{"compound": "Ti₅MoBi₂", "space_group": "I4/mmm", "method": "DFT (r2SCAN)", "a-axis lattice constant [Å]": 4.945, "cell parameter along the c axis [Å]": 12.00}
{"compound": "SrUO4", "space_group": "R-3m", "system": "S substituting for O (10-fold site), 3.57% S", "method": "DFT (r2SCAN)", "a-axis lattice constant [Å]": 4.019, "cell parameter along the c axis [Å]": 18.37, "average distance from the dopant site to its 10 nearest neighbors [Å]": 2.766, "ΔV_atom/V_atom [%]": 4.041}
{"compound": "La₂Rh₃AuSb₄", "space_group": "C222", "method": "DFT (r2SCAN)", "a-axis lattice constant [Å]": 6.545, "cell length b [Å]": 6.571, "cell parameter along the c axis [Å]": 10.43}
{"compound": "MAX-phase Ti₂GaN", "system": "molybdenum replacing titanium, 1 out of 16", "method": "DFT (r2SCAN)", "a-axis lattice constant [Å]": 2.992, "cell parameter along the c axis [Å]": 13.29, "average distance from the dopant site to its 3 nearest neighbors [Å]": 2.160, "ΔV_atom/V_atom [%]": -0.185}
{"compound": "Ga₃PAsSb", "space_group": "Cmc2₁", "method": "hybrid DFT (HSE06)", "a-axis lattice constant [Å]": 4.059, "cell length b [Å]": 21.10, "cell parameter along the c axis [Å]": 6.689, "mass per unit volume [g/cm^3]": 5.064, "average nearest-neighbour interatomic distance [Å]": 2.432, "closest atom–atom distance [Å]": 2.373}
{"compound": "Cs2AgInCl6", "space_group": "I4/mmm", "method": "DFT (r2SCAN)", "a-axis lattice constant [Å]": 7.437, "cell parameter along the c axis [Å]": 10.51}
{"compound": "MgZr₁₂Al₃", "space_group": "P4/mmm", "system": "germanium replacing aluminum (site 1 of 2), 1 out of 6", "method": "DFT (r2SCAN)", "a-axis lattice constant [Å]": 4.401, "cell parameter along the c axis [Å]": 17.53, "average distance from the dopant site to its 12 nearest neighbors [Å]": 3.083, "ΔV_atom/V_atom [%]": -0.409}
{"compound": "MnSn₂SbO₈", "space_group": "Cmmm", "system": "gallium replacing tin, 1 out of 4", "method": "DFT (r2SCAN)", "a-axis lattice constant [Å]": 6.480, "cell length b [Å]": 6.632, "cell parameter along the c axis [Å]": 6.214, "average distance from the dopant site to its 6 nearest neighbors [Å]": 2.004, "ΔV_atom/V_atom [%]": -3.039}
{"compound": "MgPtO₃", "space_group": "R3c", "system": "copper replacing magnesium, 1 out of 8", "method": "DFT (r2SCAN)", "a-axis lattice constant [Å]": 5.155, "cell parameter along the c axis [Å]": 13.73, "average distance from the dopant site to its 6 nearest neighbors [Å]": 2.073, "ΔV_atom/V_atom [%]": 0.080}
{"compound": "Sn₅S₆Se₄", "space_group": "C2/m", "method": "HSE06+D3", "a-axis lattice constant [Å]": 14.04, "cell length b [Å]": 3.717, "cell parameter along the c axis [Å]": 14.23, "mass per unit volume [g/cm^3]": 4.927, "average nearest-neighbour interatomic distance [Å]": 2.591, "angle β between the conventional lattice vectors a and c [deg]": 91.74}
{"compound": "Zr₃Ti₂Zn", "space_group": "P4/mmm", "method": "DFT (r2SCAN)", "a-axis lattice constant [Å]": 3.120, "cell parameter along the c axis [Å]": 12.21, "mass per unit volume [g/cm^3]": 6.074, "average nearest-neighbour interatomic distance [Å]": 2.980, "closest atom–atom distance [Å]": 2.928}
{"compound": "TaS2H", "space_group": "R3m", "method": "HSE06+D3", "a-axis lattice constant [Å]": 3.306, "cell parameter along the c axis [Å]": 19.17, "mass per unit volume [g/cm^3]": 6.757, "average nearest-neighbour interatomic distance [Å]": 2.205, "average layer spacing d_avg [Å]": 6.391}
{"compound": "Mg₂HfGa₅", "space_group": "C2/m", "method": "DFT (r2SCAN)", "a-axis lattice constant [Å]": 5.684, "cell length b [Å]": 5.679, "cell parameter along the c axis [Å]": 9.040}
{"compound": "La₂Pt₆Zn", "system": "film, in (0001) orientation,, thickness ≈ 12 Å, indices referred to the ordered cell", "method": "DFT (PBEsol)", "a-axis lattice constant [Å]": 5.624, "average nearest-neighbour interatomic distance [Å]": 2.628, "thickness t measured between outermost atomic centres [Å]": 9.821}
{"compound": "Mo₂V₂S₅Se₃", "space_group": "Pm", "system": "antimony replacing vanadium (next to 1 S and 5 Se), 1 out of 4", "method": "r2SCAN+D3(BJ)", "a-axis lattice constant [Å]": 5.751, "cell length b [Å]": 3.261, "cell parameter along the c axis [Å]": 12.33, "average distance from the dopant site to its 6 nearest neighbors [Å]": 2.643, "ΔV_atom/V_atom [%]": 4.901}
{"compound": "Nb₄VSi₃", "space_group": "C2/c", "method": "DFT (r2SCAN)", "a-axis lattice constant [Å]": 11.12, "cell length b [Å]": 9.956, "cell parameter along the c axis [Å]": 4.943}
{"compound": "HgZn₅Se₃Te₃", "space_group": "P3m1", "method": "DFT (r2SCAN)", "a-axis lattice constant [Å]": 4.218, "cell parameter along the c axis [Å]": 20.80}
{"compound": "C16 Al₂Cu", "system": "magnesium replacing copper, 6.25% Mg substitution", "method": "DFT (r2SCAN)", "a-axis lattice constant [Å]": 6.058, "cell parameter along the c axis [Å]": 4.791, "average distance from the dopant site to its 10 nearest neighbors [Å]": 2.653, "ΔV_atom/V_atom [%]": 1.781}
{"compound": "Ca₄Ga₂Al", "space_group": "R3̄m", "method": "DFT (r2SCAN)", "a-axis lattice constant [Å]": 5.161, "cell parameter along the c axis [Å]": 25.35}
{"compound": "Hf₃AlN₂", "space_group": "P6₃/mmc", "method": "DFT (r2SCAN)", "a-axis lattice constant [Å]": 3.171, "cell parameter along the c axis [Å]": 19.62}
{"compound": "perovskite LaTiO₃", "space_group": "Pnma", "method": "DFT (r2SCAN)", "a-axis lattice constant [Å]": 5.600, "cell length b [Å]": 7.888, "cell parameter along the c axis [Å]": 5.562, "experiment": "a = 5.634, b = 5.616, c = 7.915 Å (orthorhombic perovskite, GdFeO3-type, 293 K, Pbnm setting, high-resolution neutron powder diffraction, on the paper's own axes)"}
{"compound": "In2Al4PAs5", "space_group": "Cm", "system": "Si substituting for As (site 3 of 5), 1 in 15", "method": "DFT (r2SCAN)", "a-axis lattice constant [Å]": 13.60, "cell length b [Å]": 4.048, "cell parameter along the c axis [Å]": 11.64, "average distance from the dopant site to its 4 nearest neighbors [Å]": 2.499, "ΔV_atom/V_atom [%]": 0.036}
{"compound": "Hf₃Zr₂CN₄", "space_group": "C2/m", "system": "tungsten replacing zirconium, 1 out of 6", "method": "DFT (r2SCAN)", "a-axis lattice constant [Å]": 5.580, "cell length b [Å]": 3.222, "cell parameter along the c axis [Å]": 13.30, "average distance from the dopant site to its 6 nearest neighbors [Å]": 2.278, "ΔV_atom/V_atom [%]": -1.275}
{"compound": "Cd₃Zn₄SSe₆", "space_group": "Cm", "system": "indium replacing cadmium (site 1 of 3), 11.1% In substitution", "method": "DFT (r2SCAN)", "a-axis lattice constant [Å]": 13.72, "cell length b [Å]": 4.097, "cell parameter along the c axis [Å]": 12.46, "average distance from the dopant site to its 4 nearest neighbors [Å]": 2.689, "ΔV_atom/V_atom [%]": 0.916}
{"compound": "cubic perovskite SrFeO₃", "method": "DFT (r2SCAN)", "a-axis lattice constant [Å]": 3.826, "experiment": "a = 3.868 Å (cubic perovskite, powder, synchrotron XRD)"}
{"compound": "HfRe3S4Te4", "space_group": "R3m", "method": "DFT (r2SCAN)", "a-axis lattice constant [Å]": 7.046, "cell parameter along the c axis [Å]": 19.41}
{"compound": "Ni₈Cu₃", "space_group": "C2/m", "method": "DFT (PBEsol)", "a-axis lattice constant [Å]": 7.797, "cell length b [Å]": 3.487, "cell parameter along the c axis [Å]": 8.897, "mass per unit volume [g/cm^3]": 9.396, "average nearest-neighbour interatomic distance [Å]": 2.443, "angle β between the conventional lattice vectors a and c [deg]": 105.3}
{"compound": "Ru₂Ni₅Ge₂Si₂", "space_group": "P3m1", "system": "cobalt replacing nickel (next to 1 Ge, 3 Ni, 6 Ru and 4 Si), 1 out of 15", "method": "DFT (r2SCAN)", "a-axis lattice constant [Å]": 3.946, "cell parameter along the c axis [Å]": 10.08, "average distance from the dopant site to its 14 nearest neighbors [Å]": 2.636, "ΔV_atom/V_atom [%]": -0.083}
{"compound": "HfZrAs₂S₂", "space_group": "C2", "method": "DFT (r2SCAN)", "a-axis lattice constant [Å]": 6.253, "cell length b [Å]": 12.42, "cell parameter along the c axis [Å]": 3.626}
{"compound": "MgGd₃AlS₇", "space_group": "P6₃", "method": "DFT (PBEsol)", "a-axis lattice constant [Å]": 9.644, "cell parameter along the c axis [Å]": 6.082}
{"compound": "ZrP", "space_group": "R3m", "method": "DFT (r2SCAN)", "a-axis lattice constant [Å]": 3.679, "cell parameter along the c axis [Å]": 19.16}
{"compound": "Nb2MoReSe8", "space_group": "Pmm2", "method": "rVV10", "a-axis lattice constant [Å]": 3.469, "cell length b [Å]": 12.59, "cell parameter along the c axis [Å]": 5.953}